{"compound": "Sn3Ge2C", "space_group": "I-4m2", "method": "SevenNet-0 (machine-learned potential)", "remark": "doubtful: it relaxed to a cell whose proportions differ from the given one's by over 8%", "bulk modulus B0 [GPa]": 60}
{"compound": "NaO", "space_group": "P42/mnm", "method": "WC", "calculated Eg [eV]": 2.3}
{"compound": "layered hexagonal MgMoN₂", "system": "+0.8% uniaxial deformation along [112̄0]", "method": "r²SCAN", "total energy per atom referenced to zero strain [meV atom⁻¹]": 0.937, "applied uniaxial stress (σ > 0 for tension) [GPa]": 4.080}
{"compound": "YZrZn2", "space_group": "P4/mmm", "method": "HSE06", "lowest optical-branch frequency at the BZ center (negative for an imaginary mode) [cm⁻¹]": 117.8}
{"compound": "intermetallic NbWAl", "space_group": "Cmcm", "method": "PBEsol", "room-temperature resistivity [uOhm cm]": 15}
{"compound": "CsRbSeF₆", "space_group": "P3m1", "method": "HSE06", "volume per atom [Å³ per atom]": 19}
{"compound": "intermetallic Ca₂ZnNi₂", "space_group": "Immm", "method": "LDA", "formation energy per atom [eV/atom]": -0.2}
{"compound": "magnesium cyanamide (MgCN₂)", "space_group": "R3̄m", "system": "+1% uniaxial deformation along [0001]", "lab value": "unstrained MgCN2 (R-3m): a = 3.273, c = 14.128 Å (powder X-ray diffraction)", "method": "r²SCAN", "a [angstrom]": 3.246, "length of lattice vector c [angstrom]": 14.27, "crystal density [g/cm^3]": 2.461, "average distance from each atom to its closest neighbor [angstrom]": 1.470, "min. N–1NN distance [angstrom]": 1.227, "maximum first-shell bond length around nitrogen [angstrom]": 1.227}
{"compound": "Rb2CrCl4", "space_group": "I4/mmm", "lab value": "a = 5.142, c = 15.769 Å (K2NiF4 type, powder, 293 K, neutron diffraction); Rb2CrCl4 (phase not stated): density = 2.91 g/cm³", "method": "r²SCAN", "a [angstrom]": 5.036, "length of lattice vector c [angstrom]": 15.92, "crystal density [g/cm^3]": 2.999, "average distance from each atom to its closest neighbor [angstrom]": 2.706}
{"compound": "Sc₂InN₃ (scandium indium nitride)", "space_group": "P3̄m1", "system": "pressure: 4 GPa", "method": "GW (G₀W₀@PBE)", "calculated Eg [eV]": 2.1}
{"compound": "Ti2AgCu", "space_group": "P4mm", "method": "PBEsol", "electronic DOS in a window of about ±0.4 eV centered on the Fermi energy [states/eV per atom]": 0.604}
{"compound": "In₄AlP₄Sb", "space_group": "Imm2", "system": "+1.5% strain along [010], no Poisson relaxation", "method": "PET-OMAD-S (machine-learned potential)", "remark": "without LO-TO splitting", "highest Γ-point phonon frequency [cm⁻¹]": 382}
{"compound": "Ag4LiI5", "space_group": "R-3m", "system": "on the lattice of Na4LiI5", "method": "PBEsol", "lowest optical-branch frequency at the BZ center (negative for an imaginary mode) [cm⁻¹]": -69.04}
{"compound": "SrOCl", "space_group": "C2/m", "method": "rVV10", "formation energy per atom [eV/atom]": -2.4}
{"compound": "Cs₄TeSeS₄", "space_group": "Cm", "method": "WC", "remark": "doubtful: it includes the strain energy of another functional's geometry", "formation energy per atom [eV/atom]": -0.9}
{"compound": "ZrPbTe (zirconium lead telluride)", "space_group": "P4/nmm", "method": "r²SCAN", "remark": "doubtful: it includes the strain energy of another functional's geometry", "formation energy per atom [eV/atom]": -0.6}